## MgScSbO5 (C2/c)
r2SCAN+rVV10 results
magnetic moment: 0.00 μB per atom

## CaF2 (P-62m)
r²SCAN results
formation energy: -4.20 eV per atom
measured: CaF2 (Fm-3m): formation enthalpy -1228 kJ/mol (298 K)

## L21 Ni2FeGa
r²SCAN results
density: 8.68 g/cm³
energy above competing phases: 29 meV/atom
cohesive energy: 4.44 eV/atom
states at Fermi level: 0.92 per eV per atom

## Mn6N (C2/m)
PBEsol+DMFT at 600 K with a fixed double counting results
magnetic ions' share of the states at the poorer edge of the gap by DMFT, taken as 0 if there is no gap or a wide band sets it: 0.00 %

## L12 ScAl3 (Pm-3m, No. 221)
r²SCAN results
formation energy: -0.48 eV per atom
measured: formation enthalpy -174 kJ/mol, or -0.451 eV/atom (L12 ordered cubic, 300 K)

## trigonal intermetallic CoBi3 (P-3, No. 147)
r2SCAN+rVV10 results
remark: the magnetic order is undecided
magnetic moment: 0.43 μB per atom

## trigonal intermetallic Nb4Mn6ZnGa (P-3m1, No. 164), double counting: fixed, bands: r2scan, kelvin: 600
r2SCAN+DMFT at 600 K with a fixed double counting results
magnetic ions' share of the states at the poorer edge of the gap by DMFT, taken as 0 if there is no gap or a wide band sets it: 0.00 %

## monoclinic barium aluminum germanide (BaAl2Ge) (Pm, No. 6)
r²SCAN results
formation energy: -0.41 eV per atom

## orthorhombic OsSbSe (Pbca, No. 61)
r2SCAN+rVV10 results
magnetic moment: 0.00 μB per atom

## CsGeI3 (R3m), (11-20) surface
r²SCAN results
remark: may be polar
surface energy: 0.36 J/m²

## trigonal zinc aluminum nitride (ZnAlN) (P3m1, No. 156)
r²SCAN results
formation energy: -1.02 eV per atom

## monoclinic zirconium molybdenum oxide (ZrMoO5) (P21/c, No. 14)
r2SCAN+rVV10 results
volume: 12.1 Å³ per atom